DFT results

Cs2CaMgP2 in P-4m2 by r2SCAN0 -> computed direct band gap 3.167 eV
fluorite-type chromium dioxide in #225 by DFT (PBEsol) -> lowest optical phonon frequency at Γ (imaginary shown as negative) 385.5 1/cm
WVZrSnS8 in P-1 by hybrid DFT (HSE06) -> volume per atom 21.6 A^3/atom
AsB2K6PSb2 in #1 by DFT (r2SCAN) -> mean Sb NN distance 2.104 Å
La2NiCu in Amm2 by r2SCAN+rVV10 -> volume per atom 23.6 A^3/atom
GaIr2Mn in #123 by DFT (PBEsol) (remark: without LO-TO splitting) -> maximum zone-center phonon frequency (no LO-TO splitting) 282 1/cm
MgZrN2 in R-3m by DFT (r2SCAN) -> volume per atom 11.4 A^3/atom
GePb3S4 in #166 by PET-MAD-S 1.6 (machine-learned potential) -> elastic stiffness constant C44 45.45 GPa, ν_H 0.282, polycrystalline longitudinal sound velocity 3.792 km s⁻¹, polycrystalline shear wave velocity 2.091 km s⁻¹, Debye temperature Θ_D from the average sound velocity 237.1 K
Ge2S6Sn in #15 by DFT (PBEsol) (remark: without LO-TO splitting) -> maximum zone-center phonon frequency (no LO-TO splitting) 410 1/cm
HfS4Sr2 in #55, -1% uniaxial strain along [010] by DFT (PBEsol) -> energy difference ΔE with respect to the unstrained lattice 0.380 meV per atom, stress along the uniaxial loading direction (positive for tension) -0.511 GPa
Co4Sb4Se3Te in #146 by DFT (r2SCAN) -> harmonic average of the effective mass of holes over crystal directions 0.381 m_e, highest zone-center phonon frequency of the computed cell 283.1 1/cm
Zn2Ge2P2SbAs in P1, +1.6% biaxial strain in the (001) plane by hybrid DFT (HSE06) -> volume per atom 23.1 A^3/atom
WTaPd4 in P4/mmm by EAM (force field) (remark: doubtful: it relaxed to a cell whose proportions differ from the given one's by over 8%) -> lowest optical phonon frequency at Γ (imaginary shown as negative) 40.70 1/cm
AgBr4Li3 in #121 by SevenNet-0 (machine-learned potential) -> volume per atom 27.2 A^3/atom
CaGeLa2O in #123 by DFT (PBEsol) -> elastic stiffness constant C33 120.9 GPa, elastic stiffness constant C44 40.17 GPa, orientationally averaged unscreened plasma frequency 4.072 eV, ab-plane unscreened plasma frequency 4.078 eV, ω_p ∥ c 4.062 eV, ⟨ρλ⟩ (orientational average) 13.09 10⁻¹⁶ Ω m²
AuSn in #225 by BEEF-vdW -> volume per atom 25.1 A^3/atom; vs measured: AuSn (P63/mmc): volume 22.35 Å³/atom (diffraction)
CrVO4-type gallium phosphate by PET-MAD-S 1.6 (machine-learned potential) -> volume per atom 10.3 A^3/atom; vs measured: GaPO4 (P3121): volume 12.74 Å³/atom (293 K, diffraction)
AlNaTe4Zn2 in #121 by PET-OMat-S (machine-learned potential) -> lowest optical phonon frequency at Γ (imaginary shown as negative) 39.81 1/cm
C2RhY in #38, +1% uniaxial strain along [010] by DFT (PBEsol) (remark: without LO-TO splitting) -> maximum zone-center phonon frequency (no LO-TO splitting) 1393 1/cm
BiSbSc2 in #194 by rSCAN -> electronic density of states near the Fermi level (within about 0.2 eV) 0.189 states/eV per atom
LaLiO6Sn2 in #146 by SevenNet-0+D3(BJ) (machine-learned potential) (remark: without LO-TO splitting) -> maximum zone-center phonon frequency (no LO-TO splitting) 707 1/cm
BaB2PbO6 in R-3 by DFT (r2SCAN) -> volume per atom 13.7 A^3/atom
AuPdZn in #8 by HSEsol -> volume per atom 14.9 A^3/atom
Al4BP5 in #160, on the lattice of Al4BAs5 by TM -> computed energy band gap 0.97 eV